When the NaSb (001) surface [#14] (11.0 Å thick layer) is calculated with GGA-PBEsol, the valence band maximum below the vacuum level is 3.49 eV.
When the zirconium titanate (001) surface [#13] (12.7 Å thick layer) is calculated with WC, the valence band maximum below the vacuum level is 5.84 eV.
We ran GGA-PBE on the SnGeO₄ (010) surface [#14] (4.7 Å thick layer) and found that its valence band maximum below the vacuum level is 8.16 eV.
When the NbTaO₅ (010) surface [#11] (3.8 Å thick layer) is calculated with GGA-PBEsol, the valence band maximum below the vacuum level is 6.77 eV.
We ran GGA-PBE on the ZnMg₂O₃ (001) surface [#71] (9.1 Å thick layer) and found that its valence band maximum below the vacuum level is 4.39 eV.
We ran HSE06 on a (101̄0) slab of AlSc₂N₃ (slab thickness ca. 8 Å, Miller indices {211} referred to the underlying cubic lattice) and found that its valence band maximum below the vacuum level is 4.40 eV.
When a 2D slab of LiSbSe₂ is calculated with PBE+D3(BJ), the valence band maximum below the vacuum level is 4.55 eV.
We ran GGA-PBEsol on the SnKAs (101̄0) surface [#186] (7.1 Å thick layer) and found that its valence band maximum below the vacuum level is 3.21 eV.
When the Al₂PSb (112̄0) surface [#160] (16.6 Å thick layer) is calculated with PBE0@PBE, the valence band maximum below the vacuum level is 5.42 eV.
We ran LDA on the Mg₆S₃Te₂Se (101̄0) surface [#157] (19.2 Å thick layer) and found that its valence band maximum below the vacuum level is 6.11 eV.
When a 2D slab of GaIn₅Se₆ is calculated with GGA-PBEsol, the valence band maximum below the vacuum level is 5.68 eV.
We ran LDA on a sheet of PbSnO2 [P4/nmm] (2 layers) and found that its valence band maximum below the vacuum level is 3.80 eV.
We ran LDA on a 2D slab of Ge₂SeTe [#11] (1-layer slab) and found that its valence band maximum below the vacuum level is 4.72 eV.
When a (0001) slab of silica (thickness ~13 Å, S replacing the outermost O atoms) is calculated with HSE06@PBE, the valence band maximum below the vacuum level is 7.98 eV.
We ran optB88-vdW on a 2D slab of CdI2-type platinum diselenide (2L) and found that its valence band maximum below the vacuum level is 5.07 eV.
When the lithium iodate (101̄0) surface [#173] (14.0 Å thick layer) is calculated with GGA-PBEsol, the valence band maximum below the vacuum level is 6.48 eV.
In the lab, ZnS (phase not stated) shows an ionisation energy of 7.5 eV. We ran PBE0@PBE on the (10-10) surface of wurtzite ZnS [P63mc] (10.0 Å film) and found that its valence band maximum below the vacuum level is 7.23 eV.
When a 2D slab of cadmium chloride [#166] (3L) is calculated with r²SCAN+D3(BJ), the valence band maximum below the vacuum level is 8.36 eV.
When the (10-10) surface of ZnO (P63mc) is measured, the ionisation energy is 7.82 eV ((10-10) face). We ran LDA on the (10-10) surface of wurtzite ZnO [P63mc] (8.4 Å film) and found that its valence band maximum below the vacuum level is 6.17 eV.
When a (112̄0) slab of Al₂GaSb₃ (t_film ≈ 9 Å, surface ∥ parent {110}_cubic, outermost Sb → Bi) is calculated with HSE06@PBE, the valence band maximum below the vacuum level is 4.59 eV.
We ran PBE+D3(BJ) on a sheet of InGaS2 [P63mc] (2 layers) (remark: doubtful) and found that its valence band maximum below the vacuum level is 6.36 eV.
We ran LDA on a (110) slab of indium antimonide (thickness ~11 Å, Bi replacing the outermost Sb atoms) and found that its valence band maximum below the vacuum level is 4.37 eV.
We ran r²SCAN on a sheet of TiSnS4 [P2/m] (1 layer) and found that its valence band maximum below the vacuum level is 6.66 eV.
When the CdHgSeTe (112̄0) surface [#160] (6.8 Å thick layer) is calculated with PBE+D3, the valence band maximum below the vacuum level is 5.22 eV.